Al3Au2Hf2IrZr (No. 38), neutral gold monovacancy (V_Au), 36-site supercell
functional: HSE
electronic density of states near the Fermi level (within about 0.4 eV): 0.405 states/eV per atom

(100)-oriented AsCa2MgP surface (No. 36), t_film = 8.4 Å
functional: GGA-PBEsol
VBM depth below vacuum: 3.76 eV

(001)-oriented Ge6Ta2Ti surface (No. 21), t_film = 20.2 Å
functional: GGA-PBEsol
surface energy per unit area: 2.15 J m-2

Rh3V (No. 194)
functional: MVS
electronic density of states near the Fermi level (within about 0.4 eV): 0.797 states/eV per atom

Sc3Pd2Cu (P-3m1), (10-10) surface, 4.0 Å film
functional: HSE
electronic density of states near the Fermi level (within about 0.2 eV): 0.583 states/eV per atom

lead hafnate (No. 11), antimony substitutional on lead (Sb_Pb), with 12.5% antimony
functional: HSE
calculated largest spacing between adjacent energy levels near the Fermi level: 2.879 eV
calculated occupied-unoccupied gap: 0.000 eV
measured: undoped PbHfO3 (perovskite, Pbam): band gap = 3.4 eV (optical measurement)

AgSSrTe2Y (No. 63)
functional: HISS
electron effective mass: 0.45 m₀

AlB2-type YB2 (P6/mmm), K substituting for Y, 1 in 8
functional: HSE
energy of substitution: 5.76 eV

Al4Co (No. 139), neutral aluminum on the cobalt site (Al_Co), supercell size: 25 atoms, chemical potential limit: Co-rich
functional: r²SCAN
formation energy: 1.58 eV

Ba5Bi2OSe (No. 123), antimony substitutional on selenium (Sb_Se), on 1 of 4 sublattice sites
functional: GGA-PBEsol
remark: doubtful
energy of substitution: 2.10 eV

Nb3SeTe7W (No. 8), antimony substitutional on niobium (Sb_Nb) (site 2 of 3), on 1 of 9 sublattice sites
functional: BEEF-vdW
remark: doubtful: it includes the strain energy of another functional's geometry
energy of substitution: 2.81 eV

(11-20)-oriented B2GaP2Sb surface (No. 156), t_film = 7.2 Å
functional: HLE16
VBM depth below vacuum: 6.17 eV